Simulation summary

When the (001) surface of PdSb2 (C2/c) (6.0 Å film) is calculated with HSE03 (remark: doubtful: the step to a band edge, which was taken from another method's bands, may not hold here), the workfunction is 4.83 eV.

We ran r²SCAN on a (100) slab of FeB-type hafnium monosilicide (10.2 Å film) and found that its workfunction is 2.69 eV.

We ran optB88-vdW on a substitutional As impurity at the Te site (As_Te) (6-fold site) in antimony telluride (R-3m, no. 166) (16.7% As) and found that its calculated energy gap between occupied and unoccupied states is 0.000 eV.

We ran r2SCAN+D3(BJ) on a neutral Li-site vacancy (V_Li) in lithium hydroxide (P4/nmm, no. 129) (48-atom cell) and found that its mean outward relaxation of the nearest neighbours around the defect is 0.152 Å and its largest displacement magnitude among host-lattice atoms is 0.376 Å.

We ran r2SCAN+rVV10 on a (11-20) slab of α-bismuth (9.2 Å film) (remark: doubtful) and found that its electronic DOS in a window of about ±0.2 eV centered on the Fermi energy is 0.197 states/eV per atom.

When Al2GaIn5P6Sb2 (Fmm2, no. 42) is calculated with SCAN (remark: doubtful: it includes the strain energy of another functional's geometry), the Ga3AlP3Sb–In3AlP3Sb mixing energy (Pmm2 endmembers as reference) is 2.551 meV atom⁻¹.

We ran GGA-PBEsol on a (11-20) slab of CdO2Zn (P3m1, no. 156) (6.8 Å film) and found that its valence band maximum below the vacuum level is 5.88 eV.

When a sheet of 2H-SnS2 (P-3m1) (2 layers) is calculated with HSE06@PBE, the valence band maximum below the vacuum level is 7.28 eV. Experimentally, SnS2 (P-3m1) has an ionisation energy of 6.44 eV (single crystal, 300 K, slight surface contamination, possible band bending, XPS).

We ran LDA on a sheet of γ-InSe (R3m) (3 layers) and found that its electron affinity is 5.11 eV. In the lab, InSe (layered, R3m) shows an electron affinity of 4.45 eV (few layers).

When hexagonal close-packed titanium is calculated with r²SCAN, the mean atomic volume is 17.3 Å^3/atom. When it is measured, the volume is 17.66 Å³/atom (diffraction).

We ran GGA-PBE on a neutral Te-site vacancy (V_Te) in rocksalt barium telluride (Fm-3m, no. 225) (32-atom cell, Te-rich) (remark: doubtful: it includes the strain energy of another functional's geometry) and found that its energy of formation is 4.93 eV.

We ran GGA-PBEsol on a neutral Hf antisite on the Zr site (Hf_Zr) in a sheet of Hf2S5SeZr (36-atom cell, from the pure elements) and found that its energy of formation is -0.02 eV.

We ran LDA on a neutral interstitial Li atom (Li_i) in Cd3S4Zn (P1, no. 1) (32-atom cell) and found that its largest displacement magnitude among host-lattice atoms is 0.141 Å.

We ran HSEsol on a (001) slab of monoclinic hafnium oxide (10.4 Å film) (remark: doubtful: the cells may differ in a second way, such as a distortion that only some of them made, so their differences needn't come from the stated change) and found that its calculated band gap E_g is 5.22 eV. In the lab, bulk HfO2 (monoclinic, P21/c) shows a band gap of 5.7 eV.

When a sheet of WSeTe (Imm2) (2 layers) is calculated with LDA, the valence band maximum below the vacuum level is 5.06 eV.

We ran GGA-PBE on GeMoSi (I4mm, no. 107) and found that its lattice constant a is 3.277 Å, its unit-cell edge length c is 8.081 Å, its mass density is 7.526 g cm⁻³, its average nearest-neighbour interatomic distance is 2.634 Å and its mean interatomic distance between molybdenum and its 10 nearest neighbouring atoms is 2.677 Å.